DFT (r2SCAN) gives Mg2RbCsSb2 (P4mm, no. 99) a bulk modulus B of 20 GPa.
WC predicts that GeO2 (I41/amd, no. 141) has a calculated band gap of 2.34 eV. As measured, GeO2 (rutile, P42/mnm) has a band gap of 4.68 eV (10 K, optical absorption).
DFT (r2SCAN) predicts that TiGeO4 (I41/a, no. 88) has a D_calc of 5.380 g/cm^3, an average nearest-neighbor distance ⟨dNN⟩ of 1.812 Å, a lattice constant a of 4.704 Å, a unit cell dimension c of 10.29 Å and an average distance d_avg from Ti to the 8 nearest atoms of 2.108 Å.
DFT (PBEsol) predicts that PdNiCo8 (Pmmn, no. 59) ((2+2) SL) has a calculated band gap of 0.00 eV.
hybrid DFT (HSE06) predicts that CaSrGe2O6 (P4/mmm, no. 123) ((1+1) SL) (remark: doubtful) has a hole conductivity effective mass (directional harmonic mean) of 0.915 mₑ.
hybrid DFT (HSE06) predicts that Mg2GeSiN4 (I-4) has a calculated band gap of 4.80 eV.
DFT (r2SCAN) predicts that PdLaGe2 (Cmcm, no. 63) has a V/N of 21.1 Å^3/atom.
BEEF-vdW predicts that Zr2HfN (Cmc21, no. 36) has a V/N of 18.0 Å^3/atom.
DFT (r2SCAN) predicts that GaNiAu2 (I4/mmm, no. 139) (remark: doubtful: it includes the strain energy of another functional's geometry) has a formation enthalpy of -0.03 eV atom⁻¹.
SevenNet-l3i5 (machine-learned potential) gives FeCoNi3 (R3m) a V/N of 10.9 Å^3/atom.
optPBE-vdW predicts that NiW4 (I4/m, no. 87) has a mean density of states in a window of roughly ±0.4 eV centred on EF of 0.949 states/eV per atom.
DFT (r2SCAN) gives PbAlAg2La (P4/mmm, no. 123) ((2+2) SL) a mean density of states in a window of roughly ±0.4 eV centred on EF of 0.435 states/eV per atom.